First-principles data

lutetium(III) selenide (Lu2Se3) (P2_1/m, no. 11); HSE12; calculated direct band gap: 1.965 eV; energy relative to the R-3c phase: 64.73 meV per atom
IrPbCsH6 (P3m1, no. 156); hybrid DFT (HSE06); calculated direct band gap: 3.143 eV
NbPb2ScO6 (Amm2, no. 38); evGW0@r2SCAN; calculated direct band gap: 4.296 eV [measured: NbPb2ScO6 (alloy, Pm-3m): band gap 3.2 eV (optical absorption edge)]
Cs3K2LiSb2 (R-3m); DFT-PBEsol; calculated direct band gap: 1.222 eV
Cs3TaTe2Po2 (Fmm2); hybrid DFT (HSE06); calculated direct band gap: 2.147 eV
lithium hydrogen selenide (LiHSe) (P-1, no. 2), fixed InHSe cell; HSE06+D3(BJ); calculated direct band gap: 2.551 eV
SnAg2MgTe4 (P-42m, no. 111); TASK (remark: doubtful: the gap is so narrow that the bands may be crossed or inverted); calculated direct band gap: 0.388 eV
Mg2Ca4Sb3As (Cm, no. 8); hybrid DFT (HSE06); calculated direct band gap: 1.788 eV
8H-SiC (P63mc), at 4 GPa; hybrid DFT (HSE06); calculated direct band gap: 3.855 eV [measured: SiC (cubic, F-43m) at ambient pressure: smallest direct gap 6.0 eV (300 K)]
Zr2S4Br3Cl (P1, no. 1); rev-vdW-DF2; calculated direct band gap: 1.430 eV
Ba2TlKBr6 (R3, no. 146), fixed KTlPb2Br6 cell; B3PW91; calculated direct band gap: 5.555 eV
BiRhCl6 (C2), on the lattice of BiRhBr6; DFT (LDA); calculated direct band gap: 1.329 eV